Within r2SCAN+rVV10, the (010) surface plane of ferrous pyrophosphate (Fe2P2O7) (P2_1/c, no. 14) (d_slab = 9.8 Å) is found to have an ionisation energy of 4.32 eV.
Within DFT-r2SCAN, a neutral missing F atom (site 6 of 6) in F6HSnTl (P1, no. 1) (36 atoms per supercell) is found to have a M_tot per cell of 1 μ_B and a maximum local spin moment of 0.397 μ_B.
A neutral missing Li atom in AsF6H2LiO (Imma, no. 74) (44 atoms per supercell) was studied in OFR2, where its M_tot per cell equals 0.918 μ_B.
Within TM, InPtZn (F-43m, no. 216) is found to have a density of electronic states g(E) within roughly 0.2 eV on either side of the Fermi level of 0.403 states/eV per atom and a mean carrier speed at the Fermi energy of 10.24 10⁵ m/s.
Se on the P site (site 2 of 4) in AsGa2P (Pm, no. 6) (12.5% Se-doped) was studied in DFT-PBEsol, where its computed largest spacing between adjacent energy levels near the Fermi level equals 0.596 eV and its computed E_LUMO − E_HOMO equals 0.000 eV. As measured, undoped AsGa2P (alloy, F-43m) has a band gap of 2.0 eV (300 K).
Sn on the Pt site in L12 CrPt3 (Pm-3m, no. 221) (substituted fraction x = 1/24) was studied in DFT-PBEsol (remark: doubtful), where its M_tot per cell equals 23.14 μ_B.
C5Ta2VW2 (I4/mmm, no. 139) was studied in PET-OMAD-S (machine-learned potential), where its atomic volume equals 10.3 Å3/atom.
Within r2SCAN+rVV10, a nanosheet of cobalt(III) chloride (CoCl3) (P-31m, no. 162) (1L) is found to have an ionisation energy of 7.19 eV.
Se substituting for Br (next to 2 K and 2 Sr) in KSrBr3 (Cmcm) (1 in 18) was studied in DFT-HSE06, where its cell parameter a equals 4.452 Å, its lattice constant b equals 14.70 Å, its cell parameter along the c axis equals 11.18 Å, its average nearest-neighbor distance at the 4-coordinate dopant site equals 3.240 Å and its relative change in mean atomic volume equals 0.532 %.
Within DFT-r2SCAN, a neutral Ge interstitial in SnGe8C (Cm) (30-atom cell, from the pure elements) (remark: doubtful: the reference from which the result counts may be unsound) is found to have a formation energy E_f of -0.42 eV.
Within DFT (LDA), PtS4Se2Ti2 (Cm, no. 8) is found to have a computed electronic band gap of 0.22 eV.
Au on the Pd site (site 2 of 2) in palladium pyrophosphate (Pd2P2O7) (C2/c, no. 15) (substituted fraction x = 1/8) was studied in DFT-r2SCAN, where its energy of substitution equals 1.21 eV.